Computed values

Crystal, Symmetry, System, Theory, Remark, Atomic volume [A^3/atom], measured
Bi2TeSe2, C2/m, -, GFN1-xTB (tight binding), -, 27.1, Bi2TeSe2 (R-3m): volume = 29.43 Å³/atom (diffraction)
Re3S5Se, P3m1, -, HSE06+D3(BJ), -, 17.1, -
Ag4LiI5, R-3m, -, HISS+SOC, -, 28.8, -
ScGaAlN3, P3m1, -, TM, -, 9.7, -
Cs2RbRhF6, R-3, -, PET-MAD-S 1.6 (machine-learned potential), doubtful, 19.7, -
KCaScF6, P-6, -, revTPSS, -, 12.4, -
BaCaAuP, F-43m, -, WC, -, 26.0, -
orthorhombic beryllium silicon nitride, Pna2_1, under 10 GPa, LDA, -, 7.8, BeSiN2 (Pna21) at ambient pressure: volume = 8.36 Å³/atom (diffraction)
BaSnZnSb2, Cmc2_1, under 2 GPa, r²SCAN, -, 30.2, -
ZrFeRhGa, F-43m, -, SCAN, -, 14.5, -
HfNiCu, I4mm, -, WC, -, 14.2, -
SrGa2S2Se2, Cccm, -, optB88-vdW, -, 25.9, -